{"compound": "H4Pb2CuO4I2", "space_group": "P4mm", "method": "DFT (PBEsol)", "ΔHf [eV/atom]": -0.98}
{"compound": "K4N8Nb3Ta", "space_group": "P-4", "method": "DFT (r2SCAN)", "volume [Å3/atom]": 18.3}
{"compound": "Hf2NbSi4Ta", "space_group": "Pmmm", "method": "PET-OMAD-S (machine-learned potential)", "volume [Å3/atom]": 16.3}
{"compound": "CaTiIrAl", "space_group": "P4222", "method": "optB88-vdW", "remark": "doubtful: it includes the strain energy of another functional's geometry", "ΔHf [eV/atom]": -0.44}
{"compound": "Pt2Se5Te3Zr2", "space_group": "Pm", "system": "+0.8% [010] uniaxial strain", "method": "r²SCAN+rVV10", "density of states within about 0.4 eV of the Fermi energy [states/eV per atom]": 0.186, "strain-induced change in total energy [meV/atom]": 0.534, "stress along the uniaxial loading direction (positive for tension) [GPa]": 0.828}
{"compound": "Ag2Au8NbTa", "space_group": "P4/mmm", "system": "+0.75% [001] uniaxial strain", "method": "PET-OMat-S (machine-learned potential)", "volume [Å3/atom]": 17.9}
{"compound": "Cr2AlC (chromium aluminum carbide)", "space_group": "R3m", "expt.": "Cr2AlC (211 MAX phase, P63/mmc): transverse speed of sound = 4770 m/s; Cr2AlC (P63/mmc): Poisson's ratio = 0.2, longitudinal speed of sound = 7.215 km/s (polycrystal, ultrasonic speeds of sound)", "method": "DFT (r2SCAN)", "C13 [GPa]": 113.2, "C33 [GPa]": 388.0, "C44 [GPa]": 144.2, "VRH Poisson's ratio": 0.210, "polycrystalline P-wave velocity [km s⁻¹]": 8.562, "polycrystalline transverse sound velocity [km s⁻¹]": 5.187}
{"compound": "WOBr4 (tungsten oxytetrabromide)", "space_group": "I4", "method": "GLLB-SC", "CBM effective mass [mₑ]": 1.10}
{"compound": "Hf2Sn3Te10", "space_group": "P-3m1", "system": "under biaxial strain of +2% in the (0001) plane", "method": "HSE06+D3(BJ)", "calculated band gap Eg [eV]": 0.00}
{"compound": "SrO2", "space_group": "I4/mmm", "method": "HSE06+BSE", "Eb (lowest direct exciton) [eV]": 1.705, "refractive index at 589 nm including excitonic effects": 1.886}
{"compound": "AlIrMgRh", "space_group": "F-43m", "system": "under biaxial strain of +2% in the (001) plane", "method": "WC", "density of states within about 0.2 eV of the Fermi energy [states/eV per atom]": 0.278, "Fermi-surface average of vF [10⁵ m/s]": 8.936}
{"compound": "AlB4N5", "space_group": "I-4m2", "system": "under biaxial strain of -1.5% in the (100) plane", "method": "LAK", "direction-averaged hole mass mh (harmonic mean) [mₑ]": 0.925, "strain-induced change in total energy [meV/atom]": 9.141, "mean in-plane stress (negative in compression) [GPa]": -14.09}
{"compound": "Ag3Fe2Ge", "space_group": "P63/mmc", "method": "SevenNet-l3i5 (machine-learned potential)", "bulk modulus [GPa]": 70}
{"compound": "Hf2Zr2CrN5", "space_group": "Immm", "system": "spins ferromagnetic", "method": "HISS", "density of states within about 0.4 eV of the Fermi energy [states/eV per atom]": 0.210, "spin polarisation in the vicinity of the Fermi level [%]": -1.34, "maximum local spin moment [μB]": 3.061}
{"compound": "IrMn2N", "space_group": "P-6m2", "method": "SevenNet-0 (machine-learned potential)", "ΔHf [eV/atom]": -0.15}
{"compound": "HfNZr2", "space_group": "Cmc21", "method": "PET-OMat-S (machine-learned potential)", "Hill shear modulus [GPa]": 55.80, "Young's modulus (Voigt–Reuss–Hill average) [GPa]": 145.9, "VRH Poisson's ratio": 0.307, "polycrystalline P-wave velocity [km s⁻¹]": 4.807, "polycrystalline transverse sound velocity [km s⁻¹]": 2.536, "Debye temperature ΘD from the average sound velocity [K]": 322.4}
{"compound": "Pt5Cu2Al7", "space_group": "Cmmm", "method": "SOGGA", "calculated band gap Eg [eV]": 0.00}
{"compound": "AuCo6In4Ni", "space_group": "P3m1", "method": "MACE-MPA-0 (machine-learned potential)", "remark": "without LO-TO splitting", "ω_max(Γ) [cm^-1]": 217}
{"compound": "MgHg4S2Se3", "space_group": "Imm2", "method": "PET-MAD-S 1.6 (machine-learned potential)", "Hill shear modulus [GPa]": 14.01, "Young's modulus (Voigt–Reuss–Hill average) [GPa]": 38.37, "VRH Poisson's ratio": 0.370, "polycrystalline P-wave velocity [km s⁻¹]": 3.162, "polycrystalline transverse sound velocity [km s⁻¹]": 1.436, "Debye temperature ΘD from the average sound velocity [K]": 159.6}
{"compound": "Li2CdTe2", "space_group": "P21/m", "system": "at 0.5 GPa", "method": "PBE0", "calculated direct band gap [eV]": 2.004}
{"compound": "AlAs3GaIn4N3", "space_group": "Cm", "system": "at a pressure of 10 GPa", "method": "DFT (PBEsol)", "calculated band gap Eg [eV]": 0.00}
{"compound": "RuPtNi2Ge2", "space_group": "P4mm", "method": "DFT (PBEsol)", "ΔHf [eV/atom]": -0.29}
{"compound": "Co2FeMnNi", "space_group": "Fmm2", "system": "under biaxial strain of -1.2% in the (001) plane", "method": "vdW-DF2", "magnetization M [Bohr magnetons per atom]": 1.31}
{"compound": "Al5InN6", "space_group": "P3m1", "system": "under biaxial strain of -3% in the (0001) plane, other dimensions fixed", "method": "DFT (PBEsol)", "CBM effective mass [mₑ]": 0.43}